Calculations on AuSbTe2 (space group Cmmm) with DFT-PBEsol yield a K0 of 74 GPa. With DFT-r2SCAN, we obtain for CuHfMgO4 (space group Imma) an E_form of -2.6 eV atom⁻¹. With r²SCAN+D3(BJ), we obtain for C22H12S4 (space group P-1) (at 1 GPa) a mean atomic volume of 10 Å³ per atom. As measured, C22H12S4 (P-1) at ambient pressure has a volume of 10.92 Å³/atom (93 K, diffraction). Calculations on CuRuW2 (space group P4/mmm) with r²SCAN-L yield an E_form of 0.2 eV atom⁻¹. With SCC-DFTB+LJ (tight binding), we obtain for C18H16S2 (space group P2_1/c) (pressure: 1.5 GPa) (remark: doubtful) an electron effective mass of 6.68 m_0. Calculations on Heusler MnCo2Si (space group Fm-3m) (+0.8% biaxial strain in the (001) plane) with PET-OMat-S (machine-learned potential) yield a mean atomic volume of 11 Å³ per atom. Experimentally, unstrained MnCo2Si (Fm-3m) has a volume of 11.09 Å³/atom (diffraction). Calculations on AlGaIn2Sb4 (space group P3m1) with PET-OMAD-S (machine-learned potential) yield a mean atomic volume of 32 Å³ per atom. With DFT-HSE06, we obtain for anti-La2O3-type Mg3N2 (+3% isotropic strain within the (11-20) plane) a calculated minimum direct band gap of 2.547 eV, a directionally averaged hole effective mass (harmonic mean) of 0.442 m_0, an E_strain of 13.06 meV atom⁻¹ and an average in-plane stress (tensile positive) of 5.927 GPa. Experimentally, unstrained Mg3N2 (Ia-3) has a band gap of 2.8 eV.